Computed values

Gd2Er3Si3C (P63/mcm) / PBE+U / formation energy from the elements: -0.6 eV atom⁻¹
Pt2TiS5Se (P3m1), +2% biaxial strain parallel to (0001) / r2SCAN+D3(BJ) / strain-induced change in total energy: 9.281 meV atom⁻¹ / average in-plane normal stress (+ tensile, − compressive): 3.857 GPa
gamma-titanium aluminide (P4/mmm), under +1.5% shear between [110] and [001] / v2-sregTM / average DOS within approximately ±0.2 eV of the Fermi level: 0.869 states/eV per atom / average band velocity magnitude at EF: 3.778 10⁵ m/s
Pb3CdSSe3 (P4mm) / DFT (PBEsol) / computed energy gap: 0.0 eV
Al4Cu2Ir (Cmmm), under 6 GPa pressure / hybrid DFT (HSE06) / mean atomic volume: 14 Å³ per atom
BiMnKCl6 (P312), FM ordering / DFT (PBEsol) / formation energy from the elements: -1.3 eV atom⁻¹
AgPd2Ba2 (C2/c), with the lattice vectors of Sr2Pd2Ag / hybrid DFT (HSE06) / computed energy gap: 0.0 eV
Pt2NiAl3 (Fmmm) / DFT (LDA) / average DOS within approximately ±0.4 eV of the Fermi level: 0.599 states/eV per atom
MgNiGe2 (Cmcm) / DFT (PBEsol) / formation energy from the elements: -0.2 eV atom⁻¹
Y2S2Se (C2) / DFT (r2SCAN) / formation energy from the elements: -2.3 eV atom⁻¹
MnFeS3 (P21/m) / PET-OMat-S (machine-learned potential) / mean atomic volume: 15 Å³ per atom
HgSc2Zr (P4/mmm), on the lattice of MgSc2Zr / DFT (r2SCAN) / computed energy gap: 0.0 eV
GeSb4Se7 (P-3m1), uniaxial strain ∥ [1-100]: +1% / SCAN+rVV10 / mean atomic volume: 26 Å³ per atom
SnSSe (I212121) / DFT (LDA) / computed energy gap: 1.4 eV; vs expt.: SnSSe (alloy, P-3m1): band gap = 1.59 eV (nanostructure, diffuse reflectance)
AlCo2Hf (P4/mmm) / AM05+SOC / average DOS within approximately ±0.4 eV of the Fermi level: 0.715 states/eV per atom / maximum local spin moment: 0.001 μ_B
Hf (Pm-3n) / hybrid DFT (HSE06) / computed energy gap: 0.0 eV; vs expt.: Hf (hcp, P63/mmc): band gap = 0 eV (a metal, no gap)